Calculated properties

Crystal, Symmetry, Case, measured, Functional, Remark, Result
Cu₂V, P6/mmm, "(10-11) surface plane, 10.0 Å thick layer", -, MACE-MPA-0 (machine-learned potential), -, γ_surf 1.49 J m-2
In₂Li₃, R-3m, "(10-11) surface plane, 11.7 Å thick layer", -, AM05, -, workfunction 2.91 eV
Nb₆RhW, I4/mmm, "Pt_Rh defect, site fraction 1/4", -, HSE12s, -, density of electronic states g(E) within roughly 0.4 eV on either side of the Fermi level 0.602 states/eV per atom
Cu₈Sn₃, C2/m, -, -, LDA, -, density of electronic states g(E) within roughly 0.4 eV on either side of the Fermi level 0.300 states/eV per atom
CaHgO₂, R-3m, "(11-20) surface plane, 7.1 Å thick layer", -, HSE12, -, valence band maximum below the vacuum level 6.18 eV
Ir2ZnGa, Fm-3m, -, -, r²SCAN, -, cell parameter a 6.017 Å
FePTe, P2₁/c, "(001) surface plane, 13.7 Å thick layer", -, LDA, doubtful: it includes the strain energy of another functional's geometry, γ_surf 1.35 J m-2
CuNi₃Pt₁₂, P4/mmm, "Ag_Pt defect (site 3 of 5), Ag doping level: 8.33%", -, PBEsol+DMFT, -, largest long-lived d-shell local moment in the paramagnetic state 0.470 Bohr magnetons; instantaneous d-shell moment (maximum over sites) 1.060 Bohr magnetons
Mg₂Tl, P31m, "V_Tl⁰ defect (site 2 of 2), simulation box of 54 atoms", -, GGA-PBEsol, -, density of electronic states g(E) within roughly 0.4 eV on either side of the Fermi level 0.373 states/eV per atom
Cd₂MgS₅Zn₂, Imm2, "(100) surface plane, 7.9 Å thick layer", -, HSE, -, γ_surf 0.45 J m-2
B₃Ca₄O₁₀Sm, Cm, -, -, HSE, doubtful, calculated widest gap in the density of states around EF 4.552 eV
Nb₂Ru₅Ti₃, P4/mmm, "(101) surface plane, 6.0 Å thick layer", -, GGA-PBEsol, -, workfunction 4.09 eV
SSe₇Sn₃Ta, Pm, "freestanding sheet, number of layers: 2", -, HSE06+D3(BJ), -, calculated energy band gap 0.00 eV
Ca3Cu2O5, Immm, -, -, PBEsol+DMFT, -, largest long-lived d-shell local moment in the paramagnetic state 0.509 Bohr magnetons; instantaneous d-shell moment (maximum over sites) 0.858 Bohr magnetons
BaSrLaFeO6, F-43m, -, -, B1WC, not the ground state, net magnetic moment μ 0.30 Bohr magnetons per atom
MnAu2Al, P63/mmc, -, -, r²SCAN, -, density of electronic states g(E) within roughly 0.4 eV on either side of the Fermi level 0.254 states/eV per atom; spin polarization P close to the Fermi level -2.29 %; largest local magnetic moment (spin contribution) 4.422 Bohr magnetons
AsHSr, P2₁/m, -, -, HSE, -, calculated widest gap in the density of states around EF 1.245 eV; calculated electronic gap between occupied and empty levels 1.245 eV
S₄Se₂Sn₃, R3, "freestanding sheet, 1 monolayer", -, LDA, -, cleavage energy Ecl 0.30 J m-2
MgCu2SiS4, Pmn21, -, "optical gap 3.2 eV (at an unstated temperature, by diffuse reflectance)", HSE, -, calculated widest gap in the density of states around EF 3.094 eV; calculated electronic gap between occupied and empty levels 3.094 eV
CuPtSb, Cmce, -, -, optPBE-vdW, -, density of electronic states g(E) within roughly 0.4 eV on either side of the Fermi level 0.378 states/eV per atom
Li₂O, P4₂/mnm, "(001) surface plane, 9.2 Å thick layer", -, GGA-PBEsol, -, calculated lowest direct bandgap 3.167 eV
BaLa₂O₅Pd, P4/mbm, "Cl_O defect (6-fold site), site fraction 1/20", -, HSE, -, calculated widest gap in the density of states around EF 2.316 eV; calculated electronic gap between occupied and empty levels 2.316 eV; total magnetization of the cell 1 Bohr magnetons; largest local magnetic moment (spin contribution) 0.677 Bohr magnetons
Pt2SSe2Te, P21, "sheet, 2 layers", -, HSE, doubtful, electron affinity (EA) 4.30 eV
Hf₅P₈Sc₃, R-3m, "Cl_P defect (next to 4 Hf and 2 Sc), Cl doping level: 12.5%", -, WC, -, density of electronic states g(E) within roughly 0.4 eV on either side of the Fermi level 0.330 states/eV per atom
Ag₂La₃Zn, P4/mmm, "(110) surface plane, 5.3 Å thick layer", -, vdW-DF2, -, workfunction 3.21 eV
In6Ga2P3As5, P1, "neutral Ga-on-P antisite (next to 2 Ga and 2 In), 32-atom cell, from the pure elements", -, PET-OMat-S+D3(BJ) (machine-learned potential), -, formation enthalpy 1.72 eV
CdHg₄S₄Se, P1, -, -, r²SCAN, -, average volume per atom 26.7 Å3/atom
Sc2Cu2In, P4/mbm, "(100) surface, 14.3 Å film", -, GGA-PBEsol, -, γ_surf 1.64 J m-2
BaBiSbZn, I4/mmm, "(100) surface plane, 6.8 Å thick layer", -, PET-OMAD-S (machine-learned potential), -, γ_surf 0.55 J m-2
CdSbTl, -, "(010) slab, around 10 Å in thickness", -, HISS+SOC, doubtful: this k-mesh is coarse for a metal, valence band maximum below the vacuum level 4.31 eV
RhSi₃Y₃, P-1, "Pt_Rh defect, site fraction 1/4", -, r2SCAN+SOC, -, density of electronic states g(E) within roughly 0.4 eV on either side of the Fermi level 0.548 states/eV per atom
HfN₄ScZr₂, P2/m, "V_Sc⁰ defect, 32-atom supercell, referenced to the pure elements", -, r²SCAN, -, formation enthalpy 3.64 eV